Simulation summary

Within r²SCAN, the (100) orthorhombic RhIrO4 surface (Cmmm) (film 9.6 angstroms in thickness) is found to have a work function of 6.50 eV.
A two-dimensional structure of rhombohedral CdSnS2 (R3m) (3-layer) was studied in r²SCAN+D3(BJ), where its mean distance to the nearest neighbour equals 2.541 Å, its height between the outermost atoms equals 20.23 Å and its mean spacing of the layers equals 7.713 Å.
In experiments on Ru (P63/mmc), the shear modulus is 176 GPa and the Young's modulus is 414 GPa (annealed). Within PBE, Ru (Fm-3m) is found to have a density of states within about 0.4 eV of the Fermi level of 1.127 states/eV per atom, a shear modulus (Hill average) of 183.8 GPa, a Young's modulus (Hill average) of 459.8 GPa, an elastic constant C11 of 467.0 GPa, an elastic constant C12 of 228.2 GPa and an elastic constant C44 of 245.3 GPa.
Within PBEsol, a thin film exposing the (100) face of SnGeO4 (~10 Å thick ({110} of the parent tetragonal lattice), outermost O replaced by S) is found to have a mean distance to the nearest neighbour of 1.990 Å, a height between the outermost atoms of 10.48 Å and a distance from a replaced site to the nearest atom of the rest of the film of 2.422 Å.
the (110) zinc-blende MgSe surface (F-43m) (film 8.4 angstroms in thickness) was studied in PBEsol, where its mean distance to the nearest neighbour equals 2.517 Å, its distance between the film's outermost nuclei equals 6.632 Å and its shortest distance between two atoms equals 2.501 Å.
Experimentally, InSb (P63mc) has a = 4.571, c = 7.522 Å (nanostructure, X-ray diffraction). Experimentally, InSb (zincblende, F-43m) has a density of 5.75 g/cm³ (single crystal). Within PBEsol, wurtzite InSb (P63mc) is found to have a lattice constant a of 4.598 Å, a lattice constant c of 7.571 Å, a density of 5.667 g/cm³, a mean distance to the nearest neighbour of 2.821 Å and a mean distance from Sb to its 4 nearest neighbours of 2.824 Å.
SrPbZrHfO6 (I-4) was studied in PBE, where its calculated band gap equals 3.44 eV.
Within PBE, a sheet of MoTeSe (remark: doubtful: the cell and its end members may not have kept one structure) is found to have an energy of mixing from MoTe2 and MoSe2 as such sheets of 10.69 meV/atom.
A lead atom occupying a gallium lattice site (Pb_Ga) in rhombohedral GaAl3O6 (R-3) (1/4 substitution) was studied in PBEsol (remark: doubtful: it includes the strain energy of another functional's geometry), where its substitution energy equals 5.03 eV.
Within PBEsol, a neutral antimony vacancy (V_Sb) (next to 4 Ga) in tetragonal Ga2AlSb3 (I-4m2) (-1% biaxial strain in the (001) plane, 30-atom supercell) is found to have a calculated widest gap near the Fermi level of 0.262 eV and a calculated gap between filled and empty levels of 0.000 eV.
Within PBE, a neutral silicon vacancy (V_Si) (next to 5 Co, 2 Ir and 6 Si) in rhombohedral IrCo3Si4 (R3) (32-site supercell, all Δμ = 0 relative to the elemental phases) is found to have a formation energy of 1.97 eV.
Measurements on Si (Fd-3m) find a vacancy formation energy of 3.6 eV (EPR). Within WC, a neutral silicon vacancy (V_Si) in diamond cubic Si (54-site supercell, all Δμ = 0 relative to the elemental phases) (remark: doubtful: it includes the strain energy of another functional's geometry) is found to have a formation energy of 2.92 eV.
monoclinic Pb5SSe2Te2 (Cm) was studied in PBEsol, where its lattice constant a equals 7.590 Å, its lattice constant b equals 4.381 Å and its lattice constant c equals 18.06 Å.
alpha-WSi2 was studied in optB88-vdW, where its density of states within about 0.4 eV of the Fermi level equals 0.123 states/eV per atom.
monoclinic Bi4SSeTe4 (C2/m) was studied in MACE-MPA-0+D3(BJ) (machine-learned potential) (remark: without LO-TO splitting), where its highest zone-center phonon equals 198 cm⁻¹.
As measured, Al (fcc, Fm-3m) has a mean surface energy of 1.085 J/m² (polycrystal). Within MS2, the (10-10) hexagonal close-packed Al surface (film 14.8 angstroms in thickness) (remark: doubtful: it includes the strain energy of another functional's geometry) is found to have a surface energy of 0.99 J/m².
A two-dimensional structure of monoclinic Hf3ZrSe7Te (Cm) (1-layer) was studied in LDA (remark: doubtful), where its density of states within about 0.2 eV of the Fermi level equals 0.120 states/eV per atom.
rhombohedral CdHgZn3S5 (R3m) was studied in Stillinger-Weber (force field), where its bulk modulus equals 84 GPa.
Within PBE, the (110) half-Heusler MnPtSb surface (film 11.0 angstroms in thickness) is found to have a mean distance to the nearest neighbour of 2.641 Å, a distance between the film's outermost nuclei of 9.197 Å and a shortest distance between two atoms of 2.536 Å.
When BiBr3 (P21/c) is measured, the formation enthalpy is -276 kJ/mol (at 298 K). Within PET-OMat-S (machine-learned potential), monoclinic BiBr3 (C2/m) (remark: doubtful: it includes the strain energy of another functional's geometry) is found to have a formation energy of -0.91 eV per atom.
Within LDA, neutral interstitial lithium (Li_i) in monoclinic Al4SbPAs2 (Pm) (32-site supercell, all Δμ = 0 relative to the elemental phases) (remark: doubtful: it includes the strain energy of another functional's geometry) is found to have a formation energy of 0.05 eV.
Within PBE, the (100) surface of SrNi2Ge2 (I4/mmm) (8.4 Å film) is found to have a density of states within about 0.2 eV of the Fermi level of 0.584 states/eV per atom.
Within PBEsol, a neutral molybdenum vacancy (V_Mo) (site 1 of 2) in hexagonal TaMo3N4 (P-6m2) (32-site supercell, all Δμ = 0 relative to the elemental phases) is found to have a formation energy of 1.84 eV.
the (010) monoclinic CoPdNi2 surface (C2/m) (film 3.9 angstroms in thickness) was studied in PBE, where its density of states within about 0.2 eV of the Fermi level equals 1.517 states/eV per atom, its spin polarisation near the Fermi level equals -76.40 % and its largest spin moment on one atom equals 2.017 μB.
An indium atom occupying a silicon lattice site (In_Si) (next to 4 Si) in tetragonal SnCSi6 (P-42m) (16.7% In doping) was studied in PBE, where its lattice constant c equals 5.296 Å, its mean distance from the doped site to its 4 nearest neighbours equals 2.591 Å and its change in volume per atom equals 7.386 %.
tetragonal Sc4AlN5 (I4/m) was studied in PBEsol, where its calculated band gap equals 0.17 eV.
An indium atom occupying a zinc lattice site (In_Zn) in cubic Be4PdZn (F-43m) (1/4 substitution) was studied in PBE, where its density of states within about 0.4 eV of the Fermi level equals 0.156 states/eV per atom.
Within PBE, the (11-20) hexagonal AgAl surface (P-6m2) (film 6.0 angstroms in thickness) is found to have a work function of 4.07 eV.
Within PBEsol, neutral titanium on the strontium site (Ti_Sr) in cubic SrTiO3 (40-site supercell, all Δμ = 0 relative to the elemental phases) is found to have a formation energy of 4.99 eV.
A manganese atom occupying a scandium lattice site (Mn_Sc) (site 2 of 2) in tetragonal Sc2Au2SnGe (P-4m2) (1/8 substitution) was studied in MACE-MPA-0 (machine-learned potential), where its substitution energy equals 2.35 eV.
Within PBE+D3(BJ), a sheet of Sb4Se3Te3 (C2/m) (2 layers) is found to have a hole mass (harmonic mean over directions) of 0.248 m_e.
Within LDA, Si substituting for C in LaB5C (P4mm) (1 in 4) (remark: doubtful: it includes the strain energy of another functional's geometry) is found to have a substitution energy of 1.84 eV.